Within DFT-r2SCAN, MgRuO2(OH)2 (space group P63/m) is found to have an elastic shear modulus of 33 GPa and an elastic modulus of 84 GPa.

ordered In0.5Al0.5As (space group Pca21, #29) was studied in DFT-r2SCAN, where its magnetic moment equals 0.00 μ_B/atom.

Within DFT-HSE06, LiAl2SbTe2 (space group I-4m2, #119) is found to have a theoretical minimum vertical gap between the valence and conduction bands of 1.96 eV and a theoretical band gap with SOC of 1.72 eV.

LiHf2ZrRu2Ir3Al2Si (space group Imm2, #44) was studied in DFT-r2SCAN, where its density equals 12.02 g/cc, its formation energy ΔEcp relative to the most competing phases equals 73 meV atom⁻¹ and its cohesive energy equals 6.41 eV per atom.

aragonite-type LaBO3 was studied in DFT-r2SCAN, where its V/N equals 12.4 Å3/atom. Measurements on it find a volume of 12.39 Å³/atom (296 K, diffraction).

InSe (space group R3m, #160) was studied in the study of doping limits (r²SCAN+rVV10, against HSE06's band edges), where its EC − EF at the n-type doping limit equals -0.72 eV, its p-type Fermi-level pinning energy above the valence-band maximum equals -0.42 eV and its higher of the two doping limits, each measured into the gap from its band edge equals -0.42 eV.

Within r²SCAN+rVV10, KNbTe2 (space group R3m, #160) is found to have a magnetic moment of 0.00 μ_B/atom.

La3Zn3As3N2 (space group P21/m) was studied in r²SCAN+rVV10, where its V/N equals 20.6 Å3/atom.

NaHoP4O12 (space group P21/c, #14) was studied in DFT-r2SCAN (remark: 4f moments left out), where its magnetic moment equals 0.00 μ_B/atom.

Within r²SCAN+rVV10, GdAg12Cd5GaSn5Te12Se12 (space group P1) is found to have an elastic shear modulus of 13 GPa and an elastic modulus of 35 GPa.

Ir3PtSn4 (space group R3, #146) was studied in DFT-r2SCAN, where its V/N equals 17.9 Å3/atom.

Within G0W0 from r²SCAN (with r²SCAN's spin-orbit coupling added), BeAl2SbAsTe (space group P3m1, #156) is found to have a theoretical minimum direct band gap (G0W0+SOC) of 1.33 eV and a theoretical G₀W₀+SOC gap difference Eg(direct) − Eg(fundamental) of 0.00 eV.

LaRh2Al3 (space group Cmcm) (elements: metals) was studied in DFT-r2SCAN, where its lowest antisite pair formation energy equals 1.78 eV.

The (010) surface of WRu2Ir (space group Cmcm) was studied in DFT-r2SCAN, where its surface energy equals 3.08 J/m2.

Within DFT-r2SCAN, Hf3SiB4 (space group P-6m2, #187) is found to have a density of 10.58 g/cc, a formation energy ΔEcp relative to the most competing phases of 99 meV atom⁻¹, a cohesive energy of 6.98 eV per atom and a total DOS at the Fermi energy of 0.16 per eV per atom.

Within r²SCAN+rVV10, an Ac2PtN3(110) slab (space group Immm, #71) is found to have a WF of 3.17 eV.

Within r²SCANh, ZnTa2O6 (space group Pbcn) is found to have an E_form of -2.81 eV per atom.

an ordered MgIn0.25Ga1.75Te4(100) slab (space group P-4, #81) was studied in DFT-r2SCAN (remark: may be polar), where its surface energy equals 0.45 J/m2.

Within DFT-r2SCAN, CsScS2 (space group C2/c) is found to have a density of 3.08 g/cc, a formation energy ΔEcp relative to the most competing phases of 57 meV atom⁻¹ and a cohesive energy of 4.57 eV per atom.

Within DFT-r2SCAN, LuNi (space group Pnma, #62) is found to have a magnetic moment of 0.00 μ_B/atom.

Within DFT-HSE06, Hg2SiO4 (space group Fddd, #70) is found to have an E_form of -1.41 eV per atom.

Cu2Be3O5 (space group I-4m2, #119) was studied in r²SCAN+U, where its compression modulus equals 200 GPa.

a TiAl2Ge(111) slab (space group Cmcm, #63) was studied in DFT-r2SCAN, where its WF equals 4.23 eV.

a Zn2AsI(011) slab (space group Pna21, #33) (against: water) was studied in r²SCAN+rVV10, where its semilocal ionization energy equals 5.46 eV and its E_vac − E_CBM (semilocal DFT) equals 3.60 eV.

Within DFT-r2SCAN, fcc Ce is found to have a V/N of 25.4 Å3/atom. Measurements on Ce (P63/mmc) find a volume of 34.38 Å³/atom (diffraction).

Within r²SCAN+U, Cr2Ti2O7 (space group P21/c, #14) is found to have a lowest antisite pair formation energy of -1.03 eV.

Within r²SCAN+rVV10, a K2Ca3Pt9P7(0001) slab (space group P-6, #174) is found to have a surface energy of 0.86 J/m2.

Within r²SCAN+rVV10, CsBaTa3Ru8In2Sn5 (space group Pmmm, #47) is found to have a magnetic moment of 0.00 μ_B/atom.

BSe (space group R-3m, #166) was studied in DFT-HSE06, where its theoretical Eg equals 2.65 eV.

Ti2FeNi (space group Fm-3m) was studied in DFT-r2SCAN, where its E_form equals -0.27 eV per atom. Experiment gives Ti2FeNi (alloy, Pm-3m) a formation enthalpy of -136.8 kJ/mol (300 K, solution calorimetry in liquid Al).

Within DFT-r2SCAN, Mo4P5 (space group I41md, #109) is found to have a magnetic moment of 0.00 μ_B/atom.

Within r²SCAN+rVV10, ScSiSe (space group P4/nmm, #129) is found to have an elastic shear modulus of 56 GPa and an elastic modulus of 139 GPa.